[PET-OMat-S+D3(BJ) (machine-learned potential)] indium monosulfide (InS) (#194): bulk modulus B = 31 GPa
[MACE-MPA-0 (machine-learned potential)] K2Mn2PAs (P4mm) (remark: doubtful: it relaxed to a cell whose proportions differ from the given one's by over 8%): bulk modulus B = 17 GPa
[GFN1-xTB (tight binding)] Ge (Ia-3): bulk modulus B = 63 GPa; vs expt.: Ge (diamond cubic, Fd-3m): bulk modulus = 77 GPa
[GGA-PBEsol] InAl3SbAs3 (#8): bulk modulus B = 63 GPa
[PET-OMat-S (machine-learned potential)] TaNb4N5 (#38): bulk modulus B = 321 GPa
[PET-OMAD-S (machine-learned potential)] Mg3Zn3SSe5 (#156): bulk modulus B = 54 GPa
[MACE-MPA-0 (machine-learned potential)] Ba3PbHf2O9 (#123): bulk modulus B = 134 GPa
[DFT-LDA] bcc chromium (remark: doubtful): bulk modulus B = 314 GPa; vs expt.: bulk modulus = 160.1 GPa (293 K)
[GGA-PBEsol] Ga4SbAs3 (#215), lattice parameters set to In4SbAs3 values: bulk modulus B = 22 GPa
[PET-OMat-S (machine-learned potential)] Na2MnCoAs2 (#115): bulk modulus B = 41 GPa
[GGA-PBEsol] ScCu2InO4 (#164): bulk modulus B = 141 GPa
[GGA-PBE] rock-salt ZrN (Fm-3m): bulk modulus B = 250 GPa; vs expt.: bulk modulus = 216 GPa (single crystal, from measured single-crystal elastic constants)
[GGA-PBE] HfWC2 (P4/mmm), on the lattice of HfNbC2: bulk modulus B = 244 GPa
[MACE-MPA-0 (machine-learned potential)] FePtNi2 (P2/m): bulk modulus B = 215 GPa
[r²SCAN] Al3As2Sb (P3m1): bulk modulus B = 67 GPa
[GGA-PBEsol] As2Sn2O7 (Fd-3m): bulk modulus B = 170 GPa